DFT results

According to DFT (PBEsol), Ge1 Mg2 O6 Si1 (space group #146) (remark: without LO-TO splitting) has an ω$_{max}$(Γ) of 728 1/cm. According to DFT (r2SCAN), Al1 As1 Ga1 In2 N3 (space group #8) (remark: without LO-TO splitting) has an ω$_{max}$(Γ) of 652 1/cm. According to optB88-vdW, antiperovskite La$_3$InN (-1% biaxial strain in the (001) plane) (remark: without LO-TO splitting) has an ω$_{max}$(Γ) of 276 1/cm. At the PET-MAD-S 1.6 (machine-learned potential) level, HfTi2NbN4 (space group P4mm) (remark: without LO-TO splitting) shows an ω$_{max}$(Γ) of 600 1/cm. At the GFN1-xTB (tight binding) level, Ga7BP8 (space group Pm) (remark: without LO-TO splitting) shows an ω$_{max}$(Γ) of 499 1/cm. At the MACE-MPA-0 (machine-learned potential) level, ordered Ru$_2$Si$_{0.5}$Ge$_{0.5}$ (space group #187) (remark: without LO-TO splitting) shows an ω$_{max}$(Γ) of 309 1/cm. At the bond-order (force field) level, Cd3Se2Te (space group P3m1) (+1% biaxial strain in the (0001) plane) (remark: without LO-TO splitting) shows an ω$_{max}$(Γ) of 216 1/cm. At the r2SCAN+D3(BJ)-ATM level, orthorhombic V$_2$O$_5$ (space group #59) (remark: without LO-TO splitting) shows an ω$_{max}$(Γ) of 1048 1/cm. When it is measured, the highest zone-centre phonon is 992 cm⁻¹ (Raman spectroscopy). According to DFT (PBEsol), a 2D form of Ca1 Cl4 Cu1 (remark: without LO-TO splitting) has an ω$_{max}$(Γ) of 286 1/cm. At the SevenNet-0 (machine-learned potential) level, SrCaRe2Bi4 (space group P4mm) (remark: without LO-TO splitting) shows an ω$_{max}$(Γ) of 160 1/cm. According to DFT (PBE), ordered Mg$_{0.5}$Zn$_{0.5}$O (space group #156) (-2% biaxial strain in the (0001) plane) (remark: without LO-TO splitting) has an ω$_{max}$(Γ) of 533 1/cm. According to revPBE+D3, alpha-CuInSe$_2$ (remark: without LO-TO splitting) has an ω$_{max}$(Γ) of 225 1/cm. In experiments on it, the highest zone-centre phonon is 212 cm⁻¹ (unpolarised far-infrared reflectivity). According to DFT (PBE), rhombohedral Sb (space group R-3m) (remark: without LO-TO splitting) has an ω$_{max}$(Γ) of 145 1/cm. As measured, it has a highest zone-centre phonon of 149.8 cm⁻¹ (A7 (Sb-I), 300 K, Raman spectroscopy). According to SevenNet-0 (machine-learned potential), ZrZn3 (space group Pm-3m) (remark: without LO-TO splitting) has an ω$_{max}$(Γ) of 190 1/cm. At the DFT (r2SCAN) level, ordered PbS$_{0.5}$Se$_{0.5}$ (space group #156) (remark: without LO-TO splitting) shows an ω$_{max}$(Γ) of 206 1/cm. At the DFT (PBE) level, C15 TaV$_2$ (space group #227) (+1.2% biaxial strain in the (001) plane) (remark: without LO-TO splitting) shows an ω$_{max}$(Γ) of 354 1/cm.